First-principles data

Task: estimate the GGA-PBE result for a nanosheet of Bi₂InSbTe₆ (+0.5% in-plane biaxial strain).
Answer: theoretical direct band gap 0.873 eV

Task: estimate the PBE0 result for Sr2ZrTiO6 in P4mm (at 6 GPa).
Answer: theoretical direct band gap 4.954 eV

Q: What does GGA-PBE give for Li₄GeSiS₆ in Cm?
A: The theoretical direct band gap is 2.478 eV.

Task: estimate the HSE06+D3(BJ) result for scandium yttrium nitride (ScYN₂) in P-6m2 (5 GPa).
Answer: theoretical direct band gap 1.841 eV

Task: estimate the r²SCAN result for thallium palladium chloride (Tl₂PdCl₄) in P4/mmm.
Answer: theoretical direct band gap 1.723 eV

Task: estimate the HSE03 result for ThGeO4 in I41/a.
Answer: theoretical direct band gap 5.827 eV

Task: estimate the WC result for vacancy-ordered double perovskite cesium hexachlorostannate(IV) (+2.4% uniaxial deformation along [001], cell otherwise fixed).
Answer: theoretical direct band gap 2.603 eV
Experiment gives unstrained Cs2SnCl6 (vacancy-ordered double perovskite, Fm-3m) a band gap of 3.9 eV.

Task: estimate the revPBE result for Ga₈P₅As₃ in Pm.
Answer: theoretical direct band gap 0.814 eV

Task: estimate the r²SCAN result for Li₈S₃O in Pm-3m (+2.25% biaxial strain parallel to (001)).
Answer: theoretical direct band gap 3.470 eV

Q: What does r²SCAN give for tungsten silicide (WSi₂) in P6₄22 (constrained to the CrSi₂ lattice) (remark: doubtful: the gap is so narrow that the bands may be crossed or inverted)?
A: The theoretical direct band gap is 0.971 eV.

Task: estimate the HSE06@PBE result for wurtzite gallium(III) phosphide in P6₃mc (-0.5% strain applied along the [11-20] axis).
Answer: theoretical direct band gap 2.172 eV
Measurements on GaP (P63mc) find a band gap of 2.19 eV (nanostructure, film, 10 K, photoluminescence excitation).

Task: estimate the PBE0@PBE result for rutile hafnium dioxide in P4₂/mnm.
Answer: theoretical direct band gap 6.503 eV
As measured, HfO2 (phase not stated) has a smallest direct gap of 5.9 eV.

Q: What does PBE0@PBE give for aluminum indium gallium nitride (AlIn₂GaN₄) in Cm?
A: The theoretical direct band gap is 2.327 eV.

Task: estimate the PBE+D3(BJ) result for LiLaPCl in R3m (constrained to the LiDyPCl lattice).
Answer: theoretical direct band gap 1.753 eV

Q: What does HSE06@PBE give for barium aluminum hafnium oxide (BaAl₂HfO₆) in R32 (12 GPa)?
A: The theoretical direct band gap is 5.147 eV.

Task: estimate the DFT-LDA result for wurtzite cuprous iodide (+3% uniaxial deformation along [0001], cell otherwise fixed).
Answer: theoretical direct band gap 1.427 eV
As measured, unstrained CuI (F-43m) has a band gap of 2.95 eV.